With LDA, we obtain for PtAlIn (space group P4/nmm) (+1.5% uniaxial strain parallel to [100]) a near-Fermi-level density of states (DOS, window half-width ≈ 0.2 eV) of 0.391 states/eV per atom. Calculations on ZnAl3AsTe4 (space group P1) with GGA-PBEsol yield an average volume per atom of 28.4 Å³ per atom. Calculations on delafossite ScCuO2 (space group R-3m) (ε_biax = +1.5% in the (0001) plane) with r²SCAN-L yield a calculated band gap E_g of 2.38 eV. When unstrained ScCuO2 (3-layer polytype, R-3m) is measured, the optical gap is 3.88 eV (powder, UV-vis absorption spectra). Calculations on CdSe (space group I-43m) with HSE yield a calculated band gap E_g of 1.97 eV. When CdSe (wurtzite, P63mc) is measured, the band gap is 1.73 eV (at Γ). Calculations on LaB6 (space group P4/mmm) (fixed PuB6 cell) with rVV10 yield a near-Fermi-level density of states (DOS, window half-width ≈ 0.4 eV) of 0.140 states/eV per atom. With HSE, we obtain for CaNi2Pd2Ga6 (space group Amm2) a calculated band gap E_g of 0.00 eV. Calculations on BaLuO6I (space group P312) with r²SCAN yield an average volume per atom of 16.5 Å³ per atom. Calculations on LaPd4Zn (space group P-6m2) with SevenNet-0 (machine-learned potential) yield a ΔH_f of -0.63 eV per atom. With r²SCAN+SOC, we obtain for Tl2WBr6 (space group Fm-3m) (ε_biax = -2% in the (111) plane) a calculated band gap E_g of 0.00 eV. Calculations on C9H6CrO3 (space group P2_1/m) (under 2 GPa) with r²SCAN+rVV10 yield a m_e* of 2.14 mₑ. Calculations on ordered PbMg0.5Hg0.5Te2 (space group Cmmm) with GGA-PBEsol yield a ΔH_f of -0.34 eV per atom. Calculations on ZnBr2 (space group I-42d) with GAM yield a hole effective mass m_h* harmonically averaged over directions of 1.044 mₑ. Calculations on MgAg2GeSe4 (space group I-42m) with GGA-PBEsol (remark: doubtful: the gap is so narrow that the bands may be crossed or inverted) yield a calculated band gap E_g of 0.09 eV. Calculations on Cu4HgSn (space group C2/m) with GGA-PBEsol yield an average volume per atom of 14.7 Å³ per atom. Calculations on MnRhNiGa (space group Pmmm) with r²SCAN yield a bulk modulus of 177 GPa. Calculations on wurtzite-stannite Cu2CdGeS4 (space group Pmn2_1) (under biaxial strain of +1% in the (010) plane, other dimensions fixed) with N12 yield a calculated direct band gap of 0.706 eV. Measurements on unstrained Cu2CdGeS4 (orthorhombic wurtzite-like, Pmn21) find a band gap of 2.05 eV (quoted from earlier experiment). Calculations on ordered Ga0.5Al0.5P0.5As0.5 (space group P3m1) (ε_biax = +3% in the (0001) plane) with PBEsol+D3(BJ) yield a calculated direct band gap of 0.789 eV. With GGA-PBEsol, we obtain for ScGaNb2O8 (space group P-1) (under biaxial strain of +4.5% in the (010) plane, other dimensions fixed) a hole effective mass m_h* harmonically averaged over directions of 2.045 mₑ, an E_strained − E_unstrained of 57.13 meV atom⁻¹ and an average in-plane normal stress (+ tensile, − compressive) of 17.17 GPa. With r²SCAN, we obtain for Ga2SiO (space group I-42d) (remark: doubtful: the gap is so narrow that the bands may be crossed or inverted) a calculated direct band gap of 0.777 eV. With OFR2, we obtain for MoIrCo6 (space group P4/mmm) a near-Fermi-level density of states (DOS, window half-width ≈ 0.2 eV) of 1.116 states/eV per atom, a DOS spin polarization near E_F of -4.56 % and a highest spin moment of any atom of 1.156 Bohr magnetons. Calculations on ScNi2Zn (space group P4/mmm) with HSE yield a C13 of 74.04 GPa, a C33 of 256.1 GPa, a C44 of 54.09 GPa and a Voigt-Reuss-Hill Poisson ratio ν_VRH of 0.327. With r²SCAN, we obtain for AlRhH6 (space group R-3m) an average volume per atom of 6.7 Å³ per atom. With r²SCAN, we obtain for KBa2BiO5 (space group Immm) (ε_biax = -0.5% in the (010) plane) a m_e* of 0.76 mₑ. Calculations on Co5Ni (space group Cmmm) (+0.8% uniaxial strain parallel to [100]) with r²SCAN+rVV10 yield a near-Fermi-level density of states (DOS, window half-width ≈ 0.2 eV) of 0.878 states/eV per atom, a DOS spin polarization near E_F of -70.19 %, a highest spin moment of any atom of 1.956 Bohr magnetons, an E_strained − E_unstrained of 0.251 meV atom⁻¹ and a σ_uniaxial (tensile > 0) of 0.906 GPa. Calculations on B3AsSb2 (space group Cm) with GGA-PBEsol yield a mass density of 5.883 g/cc, a mean NN distance of 2.055 Å, a lattice parameter a of 6.655 Å, a lattice constant b of 3.744 Å, a c-axis lattice parameter of 8.001 Å and an interaxial angle β in the conventional cell of 96.52 degrees. With r²SCAN, we obtain for Fr2CuBr5 (space group P4/mmm) an average volume per atom of 38.6 Å³ per atom. Calculations on YNbGe (space group I4/mmm) with WC yield a near-Fermi-level density of states (DOS, window half-width ≈ 0.2 eV) of 1.131 states/eV per atom. With r²SCAN, we obtain for TiRh4Zn2Ge (space group P4/mmm) (P4/mmm order with 33% unlike pairs) a lattice parameter a of 4.237 Å, a c-axis lattice parameter of 6.066 Å, a mass density of 10.11 g/cc and a mean NN distance of 2.599 Å. With HSE12s, we obtain for CeFeGe2 (space group Cmcm) (remark: doubtful: it relaxed to a cell whose proportions differ from the given one's by over 8%) a calculated band gap E_g of 0.00 eV. With WC, we obtain for MoRu2 (space group C2/m) (+2% uniaxial strain along [100]) a near-Fermi-level density of states (DOS, window half-width ≈ 0.2 eV) of 0.847 states/eV per atom. Calculations on MgZn2O3 (space group P-3m1) (ε_biax = +0.8% in the (0001) plane) with WC yield an E_strained − E_unstrained of 1.068 meV atom⁻¹ and an average in-plane normal stress (+ tensile, − compressive) of 2.407 GPa. Calculations on Sn2Pt3S5Se5 (space group P3m1) with r²SCAN+D3(BJ) yield a mass density of 7.077 g/cc, a mean NN distance of 2.523 Å, a lattice parameter a of 3.677 Å, a c-axis lattice parameter of 27.61 Å and a mean bond length between the Sn site and its 6 nearest neighbours of 2.624 Å.